Simulation summary

[GGA-PBE] rutile NiF2: mean atomic volume = 11.6 A^3/atom [measured: volume = 11.11 Å³/atom (diffraction)]
[AM05] hexagonal PbS [P63mc, hexagonal]: mean atomic volume = 31.8 A^3/atom [measured: PbS (Fm-3m): volume = 25.98 Å³/atom (200 K, diffraction)]
[r2SCAN+D3(BJ)] hexagonal SnTe2 [P63mc, hexagonal]: mean atomic volume = 31.7 A^3/atom
[GGA-PBE] Mg3CdO4 [Pm-3m], -1% biaxial strain in the (111) plane: mean atomic volume = 10.8 A^3/atom
[optB88-vdW] tetragonal W2CoGe3Si3 [I4mm, tetragonal]: mean atomic volume = 14.3 A^3/atom
[PET-OMAD-S+D3(BJ) (machine-learned potential)] monoclinic W3MoS6Se2 [Cm, monoclinic]: mean atomic volume = 17.0 A^3/atom
[GGA-PBE] TlReS4 [I41/amd], at 2 GPa: mean atomic volume = 28.4 A^3/atom
[GGA-PBEsol] orthorhombic GaIn2Sb3 [Imm2, orthorhombic], -3% axial strain in the [010] direction: mean atomic volume = 31.8 A^3/atom
[PET-OMAD-S+D3(BJ) (machine-learned potential)] orthorhombic Mo2WSi6 [C222, orthorhombic], -0.8% axial strain in the [010] direction: mean atomic volume = 12.8 A^3/atom
[GFN1-xTB (tight binding)] rhombohedral Al4NPAs2 [R3m, rhombohedral]: mean atomic volume = 19.3 A^3/atom
[rigid-ion Morse (force field)] hexagonal CaSrO2 [P-6m2, hexagonal], +1% axial strain in the [1-100] direction: mean atomic volume = 15.4 A^3/atom
[rev-vdW-DF2] WMo3Te8 [P-6m2]: mean atomic volume = 25.4 A^3/atom